HSE06 predicts that Sr2HgF6 in Immm has a calculated bandgap of 5.04 eV.

r2SCAN+U gives Li2Fe5O8 in P1 a formation energy of -1.73 eV atom⁻¹.

r2SCAN+rVV10 gives BaS·8H$_{2}$O in Amm2 an atomic volume of 8.1 Å^3/atom.

r2SCAN+U predicts that LiNi3Fe2O8 in R-3m has a site magnetic moment (max.) of 3.68 Bohr magnetons, a magnetization of 0.00 T and an E(lowest non-FM order) − E(FM) of -72 meV per magnetic atom.

r²SCAN gives LiYbAs in P4/nmm a formation energy of -1.18 eV atom⁻¹.

r2SCAN+U+rVV10 predicts that Na$_{2}$CrCl$_{4}$ in P2$_{1}$/c has an atomic volume of 22.0 Å^3/atom. Experimentally, it has a volume of 22.69 Å³/atom (diffraction).

r2SCAN+rVV10 predicts that KAs2Te in P21/m has an atomic volume of 31.7 Å^3/atom.

PBEsol+DMFT at 600 K gives CoGeO$_{3}$ in R$\bar{3}$ (double counting: following, kelvin: 600) a share of the density of states projected onto magnetic ions at the poorer gap edge in dynamical mean-field theory (0 if there is no gap or a wide band sets it) of 0.0 % and a mean long-time local moment on cobalt in dynamical mean-field theory of 2.9 Bohr magnetons.

r²SCAN gives Co$_{2}$SnSe$_{3}$S in Cm a calculated smallest valence-to-conduction band separation at the same k-point of 1.22 eV.

r2SCAN+U+rVV10 predicts that La$_{2}$MnInO$_{6}$ in P2$_{1}$/c has a density ρ of 6.86 g/cc and a signed distance to the hull of all other phases (positive above) of 11 meV per atom.

r²SCAN predicts that Mn2AlSbO6 in R3 has a formation energy of -2.17 eV atom⁻¹.

r2SCAN+rVV10 gives B1 KBr a formation energy of -1.98 eV atom⁻¹. Experimentally, it has a formation enthalpy of -392.1 kJ/mol (298 K, thermochemical tables).

r²SCAN gives NaEuZnO$_{3}$ in P6$_{3}$mc (remark: the magnetic order is undecided) a net spin moment of 1.00 μB/atom.

HSE06 gives Li$_{2}$ThN$_{2}$ in P$\bar{3}$m1 a calculated smallest valence-to-conduction band separation at the same k-point of 3.46 eV.

r2SCAN+U gives FeSb2O6 in P42/mnm a shear modulus of elasticity of 98 GPa and a Young's modulus of 253 GPa.

r²SCAN gives Mn$_{5}$Ir$_{3}$N in P4/mmm a density ρ of 12.61 g/cc, a signed distance to the hull of all other phases (positive above) of 37 meV per atom, an atomisation energy per atom of 5.15 eV atom⁻¹ and a total DOS at the Fermi energy of 0.66 per eV per atom.

r²SCAN predicts that silver subfluoride (Ag$_{2}$F) has a formation energy of -0.85 eV atom⁻¹. Experimentally, it has a formation enthalpy of -211 kJ/mol (298.15 K).

HSE06 predicts that SrCd$_{2}$As$_{2}$ in P$\bar{3}$m1 has a calculated bandgap of 0.93 eV.

r²SCAN gives NaFe$_{3}$O$_{2}$N$_{2}$ in P2$_{1}$ a calculated bandgap of 0.67 eV.

r2SCAN+rVV10 gives Cu$_{2}$S in P$\bar{3}$m1 a density ρ of 6.33 g/cc, a signed distance to the hull of all other phases (positive above) of 278 meV per atom, an atomisation energy per atom of 3.72 eV atom⁻¹ and a total DOS at the Fermi energy of 0.28 per eV per atom. Experimentally, Cu2S (chalcocite, P21/c) has a density of 5.8 g/cm³. Experimentally, Cu2S (phase not stated) has a cohesive energy of 3.55 eV per atom (heats of formation).

r²SCAN predicts that KSmGeSe$_{4}$ in P2$_{1}$ has a formation energy of -1.33 eV atom⁻¹.

PBE gives brown-phase BaLa$_{2}$CuO$_{5}$ a formation energy of -2.60 eV atom⁻¹.

r²SCAN gives TiAlO3 in #155 a formation energy of -3.16 eV atom⁻¹.

HSE06 predicts that Cs$_{2}$GeI$_{4}$Br$_{2}$ in Imm2 has a calculated bandgap of 0.42 eV.